Simulation summary

At the GGA-PBEsol level, rhombohedral MnS (manganous sulfide) [R-3m, rhombohedral] shows a lattice parameter a of 3.572 Å and a lattice constant c of 8.645 Å.
According to r²SCAN, orthorhombic Ca-Ag compound CaAg [Cmcm, orthorhombic] has a lattice parameter a of 4.119 Å, a b of 11.26 Å, a lattice constant c of 4.640 Å, a crystallographic density D_x of 4.566 g/cm³, an average distance from each atom to its closest neighbor of 3.009 Å and a shortest nearest-neighbor distance of 2.843 Å. When it is measured, a = 4.052, b = 11.447, c = 4.644 Å (single crystal, single-crystal X-ray diffraction, on the paper's own axes).
At the r²SCAN level, orthorhombic tantalum niobium nitride (Ta5NbN6) [Pmm2, orthorhombic] shows a lattice parameter a of 2.942 Å, a b of 8.661 Å and a lattice constant c of 5.097 Å.
At the GGA-PBEsol level, ScInO3 [P63/mmc] shows a lattice parameter a of 3.422 Å and a lattice constant c of 12.50 Å.
At the GGA-PBEsol level, the Au_Ru defect (next to 4 Co, 4 Nb and 4 Ru) in tetragonal Nb-Ru-Co compound Nb2Ru3Co3 [P-4m2, tetragonal] (x_Au = 8.33%) shows a lattice parameter a of 3.757 Å, a lattice constant c of 7.395 Å, an average distance from the dopant site to its 12 nearest neighbors of 2.701 Å and a change in average atomic volume of 0.649 %.
According to GGA-PBE, monoclinic BaSrTi2O6 (BST 50/50) [Cm, monoclinic] has a lattice parameter a of 5.677 Å, a b of 5.657 Å, a lattice constant c of 8.021 Å, a crystallographic density D_x of 5.373 g/cm³, an average distance from each atom to its closest neighbor of 2.054 Å and a mean bond length at the Sr site for 12-fold coordination of 2.806 Å.
At the GGA-PBEsol level, the Ni_Ru defect in tetragonal Ta-Ru-Co compound TaRuCo2 [P4/mmm, tetragonal] (1/8 substitution) shows a lattice parameter a of 3.689 Å, a lattice constant c of 3.651 Å, an average distance from the dopant site to its 12 nearest neighbors of 2.578 Å and a change in average atomic volume of -0.796 %.
At the GGA-PBE level, the Ta_Ti defect in tetragonal strontium lead titanium oxide (Sr2PbTiO6) [P4mm, tetragonal] (1/4 substitution) shows a lattice parameter a of 3.976 Å, a lattice constant c of 9.693 Å, an avg. dopant–NN distance of 1.840 Å and a change in average atomic volume of 1.351 %.
According to GGA-PBE, trigonal Ti-Cu-Al compound TiCuAl [P3m1, trigonal] has a lattice parameter a of 2.779 Å and a lattice constant c of 6.728 Å.
According to GGA-PBEsol, cubic Sc-Ta-Re-Zn compound ScTaReZn [F-43m, cubic] has a lattice parameter a of 6.390 Å.
At the r²SCAN level, trigonal strontium indium cadmium antimonide (SrInCdSb2) [P3m1, trigonal] shows a lattice parameter a of 4.989 Å and a lattice constant c of 7.439 Å.
At the GGA-PBEsol level, rock-salt SnSe [Fm-3m] shows a lattice parameter a of 5.936 Å, a crystallographic density D_x of 6.279 g/cm³, an average distance from each atom to its closest neighbor of 2.968 Å and a mean bond length at the Sn site for 6-fold coordination of 2.968 Å. Measurements on SnSe (Fm-3m) find a = 5.99 Å (NaCl type, 298 K). Measurements on SnSe (Pnma) find a density of 6.179 g/cm³.
At the r²SCAN level, monoclinic GaAl7As4Sb4 [Cm, monoclinic] shows a lattice parameter a of 28.44 Å, a b of 4.181 Å, a lattice constant c of 7.235 Å and a lattice parameter β (conventional cell) of 104.6 deg.
At the GGA-PBE level, tetragonal copper indium gallium selenide (Cu2InGaSe4) [I-4, tetragonal] shows a lattice parameter a of 5.778 Å and a lattice constant c of 11.54 Å.
At the GGA-PBEsol level, the C_N defect (next to 4 Al and 2 Ga) in monoclinic scandium gallium aluminum nitride (ScGaAl6N8) [C2/m, monoclinic] (x_C = 12.5%) shows a lattice parameter a of 9.298 Å, a b of 4.163 Å, a lattice constant c of 8.302 Å, an average distance from the dopant site to its 6 nearest neighbors of 2.071 Å and a change in average atomic volume of 1.670 %.
According to GGA-PBEsol, monoclinic In3GaP2As2 [Pm, monoclinic] has a lattice parameter a of 7.195 Å, a b of 4.149 Å and a lattice constant c of 7.219 Å.
At the DFT-LDA level, rhombohedral indium gallium aluminum nitride (In2Ga2AlN5) [R3m, rhombohedral] shows a lattice parameter a of 3.059 Å and a lattice constant c of 37.78 Å.
At the GGA-PBE level, cubic Ca-Rh compound CaRh2 [Fd-3m, cubic] shows a lattice parameter a of 7.563 Å. Experiment gives it a = 7.525 Å (C15).
At the GGA-PBE level, fluorite cadmium difluoride [Fm-3m, cubic] shows a lattice parameter a of 5.491 Å. In experiments on CdF2 (Fm-3m), a = 5.388 Å.
According to GGA-PBE, the As_Te defect (next to 3 Bi and 3 Sb) in a sheet of GeBiSbTe4 (x_As = 25%) has a lattice parameter a of 4.173 Å, a thickness t measured between outermost atomic centres of 10.80 Å, an average distance from the dopant site to its 6 nearest neighbors of 2.983 Å and a relative change in area per atom of -5.745 %.
At the PBE+D3(BJ) level, Ru2ClBr5 [Amm2] shows a lattice parameter a of 5.799 Å, a b of 11.09 Å and a lattice constant c of 6.318 Å.
At the GGA-PBEsol level, β-YPS shows a lattice parameter a of 6.858 Å, a b of 8.965 Å, a lattice constant c of 4.737 Å, a crystallographic density D_x of 4.030 g/cm³, an average distance from each atom to its closest neighbor of 1.745 Å and a lattice parameter β (conventional cell) of 101.8 deg. Experimentally, it has a = 6.873, b = 8.97, c = 4.718 Å (298 K, on the paper's own axes) and a density of 4.05 g/cm³ (keiviite, monoclinic, thortveitite group).
According to r²SCAN, the C_B defect in perovskite-type ScRh3B (x_C = 12.5%) has a lattice parameter a of 4.093 Å, an average distance from the dopant site to its 6 nearest neighbors of 2.022 Å and a change in average atomic volume of -0.218 %.
At the GGA-PBE level, the P_As defect in zincblende indium monoarsenide (1/16 substitution) shows a lattice parameter a of 6.174 Å, an average distance from the dopant site to its 4 nearest neighbors of 2.605 Å and a change in average atomic volume of -0.716 %.
At the GGA-PBE level, the Al_Si defect in trigonal SiGe [P3m1, trigonal] (1/18 substitution) shows a lattice parameter a of 3.960 Å, a lattice constant c of 6.533 Å, an average distance from the dopant site to its 4 nearest neighbors of 2.471 Å and a change in average atomic volume of 0.539 %.
At the r²SCAN level, trigonal magnesium indium hafnium oxide (MgIn2HfO6) [P-3m1, trigonal] shows a lattice parameter a of 3.481 Å and a lattice constant c of 12.07 Å.
At the r²SCAN level, the Pb_Ga defect (site 2 of 2) in monoclinic indium gallium aluminum phosphide (In3Ga2AlP6) [Cm, monoclinic] (1/6 substitution) shows a lattice parameter a of 13.41 Å, a b of 4.059 Å, a lattice constant c of 11.46 Å, an average distance from the dopant site to its 4 nearest neighbors of 2.707 Å and a change in average atomic volume of 2.606 %.
According to GGA-PBEsol, hexagonal TiO (titanium(II) oxide) [P-6m2, hexagonal] has a lattice parameter a of 2.790 Å, a lattice constant c of 2.796 Å, a crystallographic density D_x of 5.626 g/cm³, an average distance from each atom to its closest neighbor of 2.133 Å and a shortest nearest-neighbor distance of 2.133 Å. Measurements on TiO (rock salt, Fm-3m) find a density of 4888 kg/m³.
According to GGA-PBE, tetragonal silicon(IV) sulfide has a lattice parameter a of 5.641 Å and a lattice constant c of 8.727 Å. Measurements on SiS2 (I-42d) find a = 5.42, c = 8.718 Å (diffraction).
According to DFT-LDA, hexagonal tungsten molybdenum carbide (WMo2C3) [P-6m2, hexagonal] has a lattice parameter a of 2.879 Å, a lattice constant c of 8.398 Å, a crystallographic density D_x of 11.34 g/cm³, an average distance from each atom to its closest neighbor of 2.172 Å and a shortest nearest-neighbor distance of 2.170 Å.
According to GGA-PBE, trigonal CdZnSeTe [P3m1, trigonal] has a lattice parameter a of 4.353 Å and a lattice constant c of 14.38 Å.
At the r²SCAN level, Se substituting for N (site 6 of 6) in In2GaAl3N6 [P3m1] (1 in 18) shows a lattice parameter a of 3.304 Å, a lattice constant c of 16.32 Å, an average distance from the dopant site to its 4 nearest neighbors of 2.477 Å and a change in average atomic volume of 5.158 %.